cubic CaSiO3 perovskite in Pm-3m; PBEsol; atomic volume: 9 Å^3/atom [lab value: CaSiO3 (P-1): volume 13.23 Å³/atom (diffraction)]
tetragonal Ni-Cu-Ru compound NiCu$_{2}$Ru in P4/mmm; PBE; atomic volume: 12 Å^3/atom
cubic Na3Sb in Fm-3m; r²SCAN; atomic volume: 26 Å^3/atom [lab value: Na3Sb (P63/mmc): volume 29.48 Å³/atom (diffraction)]
MgZnO2 in P3m1, -1.2% biaxial strain in the (0001) plane; PET-OMat-S (machine-learned potential); atomic volume: 12 Å^3/atom
Co8Pt4Ge5 in I4/m; PBE; atomic volume: 13 Å^3/atom
trigonal TiSi$_{5}$C$_{6}$ in P3m1; GFN1-xTB (tight binding); atomic volume: 11 Å^3/atom
L21 LaCu$_{2}$In, uniaxial strain ε = -4.5% along [111]; PET-OMat-S (machine-learned potential); atomic volume: 20 Å^3/atom [lab value: unstrained LaCu2In (Fm-3m): volume 20.14 Å³/atom (diffraction)]
ZrTi3Si4 in Pm, +3.6% biaxial strain in the (001) plane; PET-OMAD-S (machine-learned potential); atomic volume: 16 Å^3/atom
rhombohedral Y-Fe compound YFe$_{3}$ in R$\bar{3}$m, +0.8% biaxial strain parallel to (0001); PBE; atomic volume: 15 Å^3/atom
WCrO6 in Amm2; rev-vdW-DF2; atomic volume: 14 Å^3/atom
trigonal TiSiC$_{2}$ in P3m1; PBE; atomic volume: 12 Å^3/atom
tetragonal nickel technetium oxide Ni$_{2}$Tc$_{2}$O$_{7}$ in I4$_{1}$/amd; PBE+U; atomic volume: 11 Å^3/atom
La2Sc2N3F3 in Pm; PBEsol; atomic volume: 15 Å^3/atom
orthorhombic HfTaSiGe in Pmn2$_{1}$; PET-OMat-S (machine-learned potential); atomic volume: 18 Å^3/atom
rhombohedral SnGe$_{2}$Sb$_{2}$Te$_{6}$ in R3m; rev-vdW-DF2; atomic volume: 31 Å^3/atom
monoclinic tungsten rhenium sulfide WReS$_{4}$ in P2$_{1}$/m, at p = 2 GPa; rev-vdW-DF2; atomic volume: 18 Å^3/atom
Mn2SeSO8 in Amm2; PBEsol; atomic volume: 13 Å^3/atom
hexagonal Cu-Cd compound Cu$_{2}$Cd in P6$_{3}$/mmc; PET-MAD-S 1.6 (machine-learned potential); atomic volume: 14 Å^3/atom
hexagonal sodium platinum boride NaPt$_{3}$B in P6/mmm; PET-OMat-S (machine-learned potential); atomic volume: 15 Å^3/atom [lab value: volume 14.67 Å³/atom (diffraction)]
trigonal tin silicide SnSi$_{5}$ in P3m1; LDA; atomic volume: 22 Å^3/atom
rhombohedral indium telluride In$_{7}$Te$_{10}$ in R32, +1.2% biaxial strain parallel to (11$\bar{2}$0); PET-MAD-S 1.6 (machine-learned potential); atomic volume: 38 Å^3/atom [lab value: unstrained In7Te10 (R32): volume 35.52 Å³/atom (diffraction)]
O3-type NaCrO$_{2}$; PBE; atomic volume: 11 Å^3/atom
cubic SrTiO$_{3}$ in Pm$\bar{3}$m; rigid-ion Morse (force field); atomic volume: 12 Å^3/atom [lab value: volume 11.91 Å³/atom (diffraction)]
tetragonal KBa$_{4}$Sb$_{3}$O in I4/mcm, -0.75% biaxial strain parallel to (010); r²SCAN; atomic volume: 36 Å^3/atom